Computed values

Task: estimate the r2SCAN+rVV10 result for Ga2Se2Te [R3m].
Answer: electronic density of states near the Fermi level (within about 0.2 eV) 0.265 states/eV per atom

Q: What does DFT-LDA give for ordered W0.75Mo0.25O3 [P4/mmm] (+1% biaxial strain in the (110) plane)?
A: The V/N is 13.7 Å³ per atom.

Task: estimate the GGA-PBEsol result for W3Mo5 [C2] (-1.2% biaxial strain in the (001) plane).
Answer: electronic density of states near the Fermi level (within about 0.2 eV) 0.561 states/eV per atom and average in-plane stress (tensile positive) -6.255 GPa

Q: What does SevenNet-0+D3(BJ) (machine-learned potential) give for ordered Mg0.25Cd0.5Hg0.25Te [Pm] (-0.75% uniaxial strain along [010])?
A: The strain energy is 0.158 meV atom⁻¹ and the uniaxial stress (tension positive) is -0.192 GPa.

Task: estimate the SevenNet-0 (machine-learned potential) result for ordered Zr0.25Hf0.75O2 [P2/m].
Answer: Hill shear modulus 89.92 GPa, E_Hill 233.3 GPa, Poisson's ratio (Hill) 0.297, polycrystalline P-wave velocity 6.198 km/s, polycrystalline transverse sound velocity 3.329 km/s and θD from the mean sound velocity 472.2 K

Task: estimate the r2SCAN meta-GGA result for ordered Ge0.5Si0.5O2 [P2_1] (+1.5% uniaxial strain along [100]).
Answer: a-axis lattice constant 5.025 Å, b lattice parameter 8.408 Å, unit-cell parameter c 5.101 Å, crystallographic density Dx 2.914 g/cc, avg. NN distance rNN 1.632 Å and shortest bond length from Ge to its first coordination sphere 1.720 Å

Q: What does GGA-PBE give for Na2SnBr3I3 [Fmm2]?
A: The ΔEf is -0.97 eV per atom.

Q: What does r2SCAN meta-GGA give for BiFeO6PbTi [Imm2] (-1% biaxial strain in the (100) plane)?
A: The magnetic moment is 0.50 Bohr magnetons per atom.

Task: estimate the PBE+U result for LiVPO5 [Aem2].
Answer: ΔEf -2.64 eV per atom

Task: estimate the vdW-DF-cx result for Ga4SbN3 [P-43m].
Answer: electronic density of states near the Fermi level (within about 0.2 eV) 0.241 states/eV per atom, Hill shear modulus 39.24 GPa, E_Hill 104.9 GPa, elastic stiffness constant C11 146.9 GPa, elastic stiffness constant C12 87.23 GPa and elastic stiffness constant C44 47.13 GPa

In experiments on CuO2Sc (3-layer polytype, R-3m), the optical gap is 3.88 eV (powder, UV-vis absorption spectra).
Task: estimate the GW (G0W0 from PBE) result for hexagonal delafossite CuO2Sc.
Answer: theoretical direct band gap 3.448 eV

Task: estimate the GGA-PBEsol result for W3Ta3PtAg [Pmmm] (-0.75% biaxial strain in the (001) plane).
Answer: V/N 16.2 Å³ per atom

Task: estimate the GGA-PBEsol result for CoFe6Pt [P4/mmm].
Answer: a-axis lattice constant 4.044 Å, unit-cell parameter c 5.759 Å, crystallographic density Dx 10.39 g/cc, avg. NN distance rNN 2.460 Å, shortest bond length from Co to its first coordination sphere 2.437 Å and maximum distance from Co to its first-shell neighbors 2.437 Å

Q: What does DFT-LDA give for ordered Ga0.4Al0.6P [Imm2]?
A: The theoretical direct band gap is 1.569 eV.

Q: What does MACE-MPA-0 (machine-learned potential) give for CoCuNi6 [P4/mmm]?
A: The lowest zone-center optical phonon frequency (negative if imaginary) is 145.2 cm^-1.

Task: estimate the DFT-LDA result for ordered Hg0.375Zn0.625S [Pm] (+1% uniaxial strain along [010]).
Answer: a-axis lattice constant 6.743 Å, b lattice parameter 3.894 Å, unit-cell parameter c 12.70 Å, crystallographic density Dx 5.900 g/cc, avg. NN distance rNN 2.337 Å and shortest bond length from Hg to its first coordination sphere 2.489 Å

Q: What does TPSS give for LiO5Ta2 [Pnma] (remark: doubtful: a missing or small moment may come from starting with too little spin, or none)?
A: The electronic density of states near the Fermi level (within about 0.4 eV) is 0.311 states/eV per atom.

Task: estimate the PBE+D3(BJ) result for Ge2CO2 [I-4m2] (+1% biaxial strain in the (001) plane).
Answer: a-axis lattice constant 3.162 Å, unit-cell parameter c 12.21 Å, crystallographic density Dx 5.148 g/cc, avg. NN distance rNN 1.852 Å, shortest bond length from Ge to its first coordination sphere 1.829 Å and maximum distance from Ge to its first-shell neighbors 1.948 Å

Q: What does GGA-PBEsol give for HfTa4C5 [Immm]?
A: The theoretical E_gap is 0.00 eV.

Q: What does PBE+D3(BJ) give for K2SrH2I2 [P4/mmm] (at 4 GPa) (remark: without LO-TO splitting)?
A: The maximum zone-center phonon frequency (no LO-TO splitting) is 1366 cm^-1.

Q: What does PET-OMAD-S (machine-learned potential) give for CdHgS2 [P3m1] (-1.2% biaxial strain in the (10-10) plane)?
A: The strain energy is 1.608 meV atom⁻¹ and the average in-plane stress (tensile positive) is -0.855 GPa.

Experimentally, O2Ti (P42/mnm) has a highest zone-centre phonon of 24.78 THz (rutile, B2g mode, Raman scattering).
Q: What does GFN1-xTB (tight binding) give for rutile (O2Ti) (remark: without LO-TO splitting)?
A: The maximum zone-center phonon frequency (no LO-TO splitting) is 668 cm^-1.

Experimentally, BaF2 (Fm-3m) has a band gap of 10.59 eV.
Task: estimate the WC result for cubic BaF2 [Fm-3m].
Answer: theoretical E_gap 6.93 eV

Task: estimate the PET-OMat-S (machine-learned potential) result for Al2CS [P3m1] (remark: without LO-TO splitting).
Answer: maximum zone-center phonon frequency (no LO-TO splitting) 706 cm^-1

Q: What does DFT-LDA give for BCoNb [P-62m]?
A: The electronic density of states near the Fermi level (within about 0.2 eV) is 0.915 states/eV per atom.

Task: estimate the r2SCAN meta-GGA result for KNbO6SrZr [P4/nmm] (+1.5% biaxial strain in the (001) plane) (remark: doubtful).
Answer: CBM effective mass 0.48 m0

Q: What does TPSS give for B4MoTa [P-6m2]?
A: The electronic density of states near the Fermi level (within about 0.4 eV) is 0.248 states/eV per atom.

Q: What does PET-MAD-S 1.6+D3(BJ) (machine-learned potential) give for O8SiSn2Ti [P3m1]?
A: The V/N is 24.1 Å³ per atom.

Q: What does PBE0@PBE give for LaLuNbO8Ta [P2] (-1% biaxial strain in the (010) plane)?
A: The theoretical E_gap is 6.23 eV.

Task: estimate the rev-vdW-DF2 result for NbTe4W [P-6m2].
Answer: V/N 26.0 Å³ per atom

Q: What does r2SCAN+D3(BJ) give for B5InN5P [P3m1]?
A: The electronic density of states near the Fermi level (within about 0.4 eV) is 0.264 states/eV per atom.

Experiment gives CdS (F-43m) a volume of 24.81 Å³/atom (diffraction).
Q: What does SevenNet-l3i5+D3(BJ) (machine-learned potential) give for CdS [P6_3/mmc]?
A: The V/N is 20.2 Å³ per atom.